Simulation summary

LDA run on ScFeGe (space group I4/mmm), spins ferromagnetic finished: electronic density of states near the Fermi level (within about 0.4 eV) = 0.644 states/eV per atom, largest atomic spin magnetic moment = 0.000 μB; vs measured: ScFeGe (hexagonal Fe2P-type, P-62m): ordered moment = 0.53 μB (single crystal, for Fe, 4 K, single-crystal neutron diffraction)